| Formula | Symmetry | Case | Functional | Remark | Result | experiment |
|---|---|---|---|---|---|---|
| Hf<sub>2</sub>ZrNiSi<sub>4</sub> | No. 6 | - | r2SCAN | - | shortest Si nearest-neighbour distance 2.272 Å; largest Si–ligand distance in the first coordination shell 3.090 Å | - |
| hcp Re | P63/mmc | +1% biaxial strain in the (11-20) plane | PBE | - | computed energy gap 0.00 eV | unstrained Re (P63/mmc): band gap = 0 eV (a metal, no gap) |
| AuCuSn<sub>2</sub> | No. 164 | +3% (10-10) biaxial strain | LDA | - | electronic DOS in a window of about ±0.2 eV centered on the Fermi energy 0.338 states/eV per atom; average Fermi velocity 10.89 10⁵ m/s | - |
| LaIrSi3 | I4mm | -2% biaxial strain in the (001) plane | optB88-vdW | - | atomic volume 18.1 Å3/atom | unstrained LaIrSi3 (I4mm): volume = 17.99 Å³/atom (diffraction) |
| MnSn2 | I4/mcm | -0.75% biaxial strain in the (100) plane | PET-OMat-S (machine-learned potential) | - | strain-induced change in total energy 1.350 meV/atom; average in-plane stress (tensile positive) -1.536 GPa | - |
| anatase-type ZrO<sub>2</sub> | - | +2% (001) biaxial strain | BLYP | - | strain-induced change in total energy 8.691 meV/atom; average in-plane stress (tensile positive) 4.638 GPa | - |
| awaruite (FeNi<sub>3</sub>) | - | - | PBEsol | - | length of lattice vector a 3.488 Å; calculated density 9.079 g/cc; mean nearest-neighbour distance 2.466 Å | a = 3.552 Å (ordered Cu3Au type) |
| MgCu<sub>3</sub>O<sub>4</sub> | No. 215 | under 8 GPa pressure | LDA | - | electronic DOS in a window of about ±0.2 eV centered on the Fermi energy 0.994 states/eV per atom; maximum spin magnetic moment on a single atom 0.000 μB | - |
| Ca2TiVO6 | P4/mmm | on the lattice of Sr2TiVO6 | r2SCAN | - | electronic DOS in a window of about ±0.2 eV centered on the Fermi energy 0.190 states/eV per atom; spin polarisation near the Fermi level 99.71 %; maximum spin magnetic moment on a single atom 0.981 μB | - |
| PbSi<sub>3</sub>Ge<sub>4</sub> | No. 156 | -1.5% (0001) biaxial strain | PBEsol | - | electronic DOS in a window of about ±0.4 eV centered on the Fermi energy 0.179 states/eV per atom; strain-induced change in total energy 4.728 meV/atom; average in-plane stress (tensile positive) -2.130 GPa | - |
| ScN | No. 225 | in the NbN lattice | PBEsol | without LO-TO splitting | ω<sub>max</sub>(Γ) 365 cm^-1 | ScN (Fm-3m): highest zone-centre phonon = 340.7 cm⁻¹ (film, spectroscopic ellipsometry) |
| Y<sub>6</sub>ScInN<sub>8</sub> | No. 10 | under biaxial strain of +1% in the (001) plane, other dimensions fixed | PBE | - | mean nearest-neighbour distance 2.411 Å; shortest N nearest-neighbour distance 2.357 Å; largest N–ligand distance in the first coordination shell 2.476 Å | - |
| Ge<sub>4</sub>SSe<sub>2</sub>Te | No. 6 | -0.5% (001) biaxial strain | rev-vdW-DF2 | - | largest Ge–ligand distance in the first coordination shell 2.614 Å; (001) out-of-plane strain 0.205 % | - |
| YLuTa<sub>2</sub>O<sub>8</sub> | No. 3 | - | r2SCAN | - | E<sub>f</sub> -3.58 eV per atom | - |
| Ba<sub>2</sub>SrO<sub>3</sub> | No. 164 | under 3 GPa pressure | PBE | - | lowest zone-center optical phonon frequency (negative if imaginary) 61.54 cm^-1; average high-frequency dielectric constant 4.178 | - |
| tetrataenite (NiFe) | - | -1.2% (001) biaxial strain | MEAM (force field) | - | atomic volume 11.3 Å3/atom | unstrained NiFe (P4/mmm): volume = 11.49 Å³/atom (diffraction) |